First-principles data

| formula | space group | system | theory | remark | result | measured |
|---|---|---|---|---|---|---|
| CdTl4Sb4S | No. 160 | - | PBEsol | without LO-TO splitting | maximum zone-center phonon frequency (no LO-TO splitting) 238 1/cm | - |
| CsInCdBr6 | P312 | - | LDA | - | formation energy -1.34 eV/atom | - |
| ordered Ta0.5Nb0.5Co5 | No. 12 | - | SevenNet-l3i5 (machine-learned potential) | - | transverse acoustic velocity vT in polycrystalline form 2.563 km/s; elastic Debye temperature θD 376.9 K | - |
| Sc4IrZn3 | No. 123 | - | HSE06 | - | mean atomic volume 18.1 Å3/atom | - |
| LiCuZnSnS2Se2 | No. 1 | - | ωB97X | doubtful: the cell isn't fully relaxed | mixing enthalpy with respect to C2 Cu2ZnSnS2Se2 and C2 Li2ZnSnS2Se2 0.561 meV atom⁻¹ | - |
| LaRu2SiAs | No. 107 | - | MS-PBEl | - | mean atomic volume 18.0 Å3/atom | - |
| RuNiCu | P4mm | - | PBEsol | - | transverse acoustic velocity vT in polycrystalline form 2.894 km/s; elastic Debye temperature θD 424.6 K | - |
| Ca3Sb2S4Te2 | No. 166 | +1.5% equibiaxial strain in (0001) | HSE06+D3(BJ) | - | theoretical energy gap 1.24 eV | - |
| ordered Sn0.4Ge0.3Si0.3 | No. 160 | - | r2SCAN | - | density of states N(E) averaged over approximately EF ± 0.4 eV 0.128 states/eV per atom | - |
| Ba2AgAs | No. 166 | - | PET-MAD-S 1.6 (machine-learned potential) | - | mean atomic volume 39.0 Å3/atom | - |
| HfPt2S4Se2 | No. 164 | - | rVV10 | - | mh* (harmonic average over directions) 0.727 m_0; GH 27.20 GPa; Hill Young's modulus EH 67.92 GPa; C11 148.3 GPa; C12 40.74 GPa | - |
| NbRu | No. 65 | - | r²SCAN-L | - | mean atomic volume 15.9 Å3/atom | NbRu (P4/mmm): volume = 15.88 Å³/atom (diffraction) |
| Mo2WRu3Ni6 | No. 12 | - | PBEsol | - | mean atomic volume 12.3 Å3/atom | - |
| MgAg2TiS4 | No. 82 | - | HSE06 | - | theoretical minimum direct band gap 2.772 eV | - |
| LiInMn2Sn2 | No. 74 | - | PBEsol | - | mean atomic volume 18.8 Å3/atom | - |
| AlSb | - | - | r2SCAN | - | unit-cell parameter a 6.177 Å; crystal density 4.191 g/cm^3; mean distance to the closest neighbouring atom 2.675 Å; avg. distance from Al to its 4 NNs 2.675 Å | a = 6.136 Å (sphalerite, 298 K), density = 4.26 g/cm³ (cubic, 298 K) |
| ZrGaAl | No. 129 | - | r²SCAN-L | doubtful: it includes the strain energy of another functional's geometry | formation energy -0.52 eV/atom | - |
| Ni2Ag5 | No. 12 | - | r2SCAN | - | lowest optical phonon frequency at Γ (imaginary shown as negative) 74.52 1/cm | - |
| Ti4Ta4CrMo | No. 2 | -2.4% equibiaxial strain in (001) | PET-MAD-S 1.6 (machine-learned potential) | - | mean atomic volume 16.3 Å3/atom | - |
| BaRh2Ge2 | No. 139 | - | PBEsol | - | formation energy -0.77 eV/atom | - |
| orthorhombic SiS2 | - | under uniaxial strain of -1.5% in the [100] direction, other dimensions fixed | DD-RSH-CAM | - | theoretical minimum direct band gap 5.510 eV | - |
| Ca3MgN | No. 221 | - | WC | - | density of states N(E) averaged over approximately EF ± 0.2 eV 0.707 states/eV per atom | - |
| Zr5Al | Cmmm | on the lattice of Zr5In | PBEsol | - | lowest optical phonon frequency at Γ (imaginary shown as negative) 87.98 1/cm | - |
| IrNiCu | I4mm | - | LDA | without LO-TO splitting | maximum zone-center phonon frequency (no LO-TO splitting) 274 1/cm | - |